DFT results

DFT (PBEsol) predicts that the L12 TmIn3 (111) surface (t_film = 5.3 Å) has a surface energy of 0.78 J/m2.
HSE06 hybrid DFT predicts that Au8 Ta1 Zr1 (Cmmm, no. 65) has a calculated band gap of 0.00 eV.
r2SCAN meta-GGA predicts that neutral V_{Nb} (5-fold site) in Ba1 Nb5 O8 (P4/m, no. 83) (relative to the pure elements, supercell of 28 atoms) has a defect formation energy of 3.71 eV.
HSE12s gives the Au1 Rb1 Te1 (11-20) surface (P6_3/mmc, no. 194) (t_film = 9.4 Å) (remark: doubtful: it includes the strain energy of another functional's geometry) a surface energy of 0.16 J/m2.
r2SCAN meta-GGA predicts that a film with its surfaces parallel to the (001) planes of Ag2 Al1 Cu3 (film thickness ~13 Å, plane indexed on the ordered lattice) has a density of states within about 0.2 eV of the Fermi level of 0.275 states/eV per atom.
HSE06 hybrid DFT predicts that neutral Ti_{Mo} (site 3 of 3) in Ge7 Mo3 Si1 Ti1 (Pm, no. 6) (relative to the pure elements, supercell of 24 atoms) (remark: doubtful: it includes the strain energy of another functional's geometry) has a defect formation energy of -0.08 eV.
Experimentally, undoped GaTaO4 (P2/c) has a band gap of 4.61 eV (powder, diffuse reflectance). DFT (PBEsol) predicts that Rh substituting for Ga in wolframite-type GaTaO4 (P2/c) (1 in 4) has a calculated widest gap near the Fermi level of 1.449 eV and a calculated gap between filled and empty levels of 1.449 eV.
HSE06 hybrid DFT predicts that a neutral Se-on-Cd antisite (site 4 of 5) in Mg2Cd5Se2Te5 (Cm) (42-atom cell, from the pure elements) (remark: doubtful: it includes the strain energy of another functional's geometry) has a defect formation energy of 2.59 eV.
r²SCAN+rVV10 gives Ag4 Al3 Ca2 Zn1 (P-4m2, no. 115) a density of states within about 0.4 eV of the Fermi level of 0.445 states/eV per atom.
r²SCAN-L gives Al3 Co1 Ir2 (P4/mmm, no. 123) a density of states within about 0.4 eV of the Fermi level of 0.225 states/eV per atom, a spin polarisation near the Fermi level of 30.22 % and a largest spin moment on one atom of 0.553 μB.
r2SCAN meta-GGA predicts that neutral v_{W} (site 3 of 3) in N2 V1 W1 (P3m1, no. 156) (relative to the pure elements, supercell of 48 atoms) has a defect formation energy of -1.38 eV.
DFT (PBEsol) gives Sn substituting for In (site 3 of 5) in In5Ga3P4As4 (P3m1) (1 in 15) a calculated gap between filled and empty levels of 0.000 eV.
DFT (PBEsol) gives a film with its surfaces parallel to the (110) planes of Cu1 Ir1 Ti4 (~8 Å thick) a lattice constant a of 4.234 Å, a lattice constant b of 10.03 Å, a mean distance to the nearest neighbour of 2.560 Å and a height between the outermost atoms of 6.479 Å.
r2SCAN meta-GGA predicts that Zr_{Ta} (site 1 of 2) in La1 O8 Ta2 Y1 (C2, no. 5) (substitution level 1/4) has a substitution energy of 1.43 eV.
DFT (PBEsol) predicts that Fe3 Mn1 Ni3 Pt1 (Imm2, no. 44) has a lattice constant a of 3.561 Å, a lattice constant b of 3.585 Å and a lattice constant c of 14.39 Å.
DFT (PBEsol) predicts that Rb10CuAuO4Te2 (I4/mmm) has an energy of formation of -1.05 eV/atom.